Calculated properties

[r2SCAN] monoclinic ZnAg2GeSeTe3 [Cm]: atomic volume = 29.1 Å3/atom
[PBEsol] Cd2HgZn3Se6 [P3m1]: atomic volume = 25.2 Å3/atom
[PBEsol] CuAu-ordered InCuS2 [P-4m2]: atomic volume = 20.8 Å3/atom; vs measured: InCuS2 (I-42d): volume = 21.04 Å³/atom (diffraction)
[PBEsol] FrAuS [Cmcm]: atomic volume = 34.2 Å3/atom
[r2SCAN] chalcopyrite SnCdP2: atomic volume = 25.5 Å3/atom
[rev-vdW-DF2] rhombohedral Au2SiSb [R3m]: atomic volume = 20.9 Å3/atom
[PET-OMAD-S (machine-learned potential)] rhombohedral ZnBeSTe [R3m]: atomic volume = 20.9 Å3/atom
[r2SCAN] KGaSn [P63/mmc]: atomic volume = 32.9 Å3/atom
[PBEsol] cubic SnMgF6 [Fm-3m]: atomic volume = 15.5 Å3/atom
[MACE-MPA-0 (machine-learned potential)] orthorhombic Ti5Te [Cmmm], under 8 GPa pressure: atomic volume = 16.3 Å3/atom
[LDA] rhombohedral ordered Hg0.6Zn0.4Te [R3m]: atomic volume = 31.3 Å3/atom
[r2SCAN] cubic Ga4Mn [Im-3m]: atomic volume = 17.3 Å3/atom